Calculated properties

r2SCAN meta-GGA run on Pb₂SiSe₄ [No. 14], (001) biaxial strain, ε_∥ = +1.5%, ε_⊥ = 0 finished: theoretical lowest direct bandgap = 1.992 eV
HSE06@PBE run on CdZrO₃ (cadmium zirconate) [No. 161], (101̄0) in-plane biaxial strain of -0.5% finished: theoretical lowest direct bandgap = 4.166 eV
GGA-PBEsol run on Sr₂CaGa₃Sn₃H₃ [No. 146] finished: theoretical lowest direct bandgap = 0.620 eV
GGA-PBE run on PtSe2, sheet, +3% biaxial strain in its plane finished: theoretical lowest direct bandgap = 1.289 eV
GLLB-SC run on chalcopyrite BeSiAs₂ finished: theoretical lowest direct bandgap = 1.719 eV
HSE06@PBE run on SnO₂ (tin dioxide) [No. 180] finished: theoretical lowest direct bandgap = 3.742 eV [lab value: SnO2 (tetragonal, P42/mnm): band gap = 3.6 eV]
mBJ run on ordered AlSb₀.₇₅As₀.₂₅ [No. 215] finished: theoretical lowest direct bandgap = 1.612 eV
LAK run on CaSnMoO6 [P312] finished: theoretical lowest direct bandgap = 2.712 eV
PBE0 run on AlNbO4 [Pbcn], -2.4% biaxial strain in the (001) plane finished: theoretical lowest direct bandgap = 5.112 eV
r²SCAN+rVV10 run on ordered Zr₀.₅Hf₀.₅O₂ [No. 115] finished: theoretical lowest direct bandgap = 4.851 eV
HSE06 hybrid DFT run on CuInSe2 [P-4m2] finished: theoretical lowest direct bandgap = 0.577 eV [lab value: CuInSe2 (chalcopyrite, I-42d): band gap = 1.04 eV]
PBE0@PBE run on chalcopyrite BeSnAs₂ finished: theoretical lowest direct bandgap = 2.046 eV
GFN1-xTB (tight binding) run on ordered W₀.₅Mo₀.₅S₂, freestanding sheet, +1.5% in-plane biaxial strain finished: theoretical lowest direct bandgap = 1.553 eV
r²SCAN+D4 run on Cd₅Hg₂SeTe₆ [No. 44], (001) in-plane biaxial strain of +3% finished: theoretical lowest direct bandgap = 0.454 eV
HSE06@PBE run on SnGe₂SiO₈ [No. 47], +2% axial strain along [010] at fixed cross-section finished: theoretical lowest direct bandgap = 2.742 eV
HSE06@PBE run on LuLiH₂F₂ [No. 160] finished: theoretical lowest direct bandgap = 5.440 eV
PBE0@PBE run on 2H-WSe2 [P63/mmc], -1.5% biaxial strain in the (0001) plane finished: theoretical lowest direct bandgap = 3.013 eV [lab value: WSe2 (P63/mmc): smallest direct gap = 1.69 eV (as the energy of the A exciton, extrapolated to 0 K, by reflectance contrast spectroscopy, on a flake 20 nm thick)]
GW (G0W0@PBEsol) run on trigonal magnesium antimonide, (0001) biaxial strain, ε_∥ = -2.25%, ε_⊥ = 0 finished: theoretical lowest direct bandgap = 1.945 eV
GFN1-xTB (tight binding) run on W₂Mo₂S₇Se [No. 156], (0001) in-plane biaxial strain of -2% (remark: doubtful: it relaxed to a cell whose proportions differ from the given one's by over 8%) finished: theoretical lowest direct bandgap = 0.931 eV
HSE06 hybrid DFT run on Cd₂SbI, freestanding sheet finished: theoretical lowest direct bandgap = 0.740 eV
GGA-PBEsol run on GaSc₃O₆ [No. 146], (0001) in-plane biaxial strain of +0.5% finished: theoretical lowest direct bandgap = 4.355 eV
r2SCAN meta-GGA run on Cu₂PbGeS₄ [No. 82], (001) in-plane biaxial strain of -2.4% finished: theoretical lowest direct bandgap = 1.318 eV [lab value: unstrained Cu2PbGeS4 (P31): smallest direct gap = 1.78 eV (powder, diffuse reflectance)]
PW91 run on ordered Ge₀.₇₅Si₀.₂₅ [No. 156], (0001) biaxial strain, ε_∥ = -4.5%, ε_⊥ = 0 (remark: doubtful: the gap is so narrow that the bands may be crossed or inverted) finished: theoretical lowest direct bandgap = 0.620 eV
HSEsol run on GeS (germanium monosulfide), freestanding sheet, +1% in-plane biaxial strain finished: theoretical lowest direct bandgap = 2.696 eV
HSE06 hybrid DFT run on SrTi2GeO6 [P4/mmm] finished: theoretical lowest direct bandgap = 3.648 eV
HSE06@PBE run on Hf₃GeSi₂N₈ [No. 6] finished: theoretical lowest direct bandgap = 3.212 eV
B3LYP run on NaAuTe [P63/mmc], -1% uniaxial strain along [0001] finished: theoretical lowest direct bandgap = 0.588 eV
GGA-PBEsol run on LuGaO3 [P63/mmc], +0.75% shear strain between [0001] and [11-20] finished: theoretical lowest direct bandgap = 2.432 eV
DFT-LDA run on TiSi₃Ge₄ [No. 215] finished: theoretical lowest direct bandgap = 0.501 eV
GGA-PBE run on stishovite (silica) [No. 136], under +6.75% shear between [001] and [110] finished: theoretical lowest direct bandgap = 4.931 eV [lab value: unstrained SiO2 (P42/mnm): optical gap = 8.75 eV (single crystal, 290 K, optical absorption threshold)]
GGA-PBEsol run on Ti2SnSiO8 [Pmmm], at 4 GPa finished: theoretical lowest direct bandgap = 1.308 eV
HSE06@PBE run on Mg₂Cd₂CaZnO₆ [No. 8] finished: theoretical lowest direct bandgap = 2.780 eV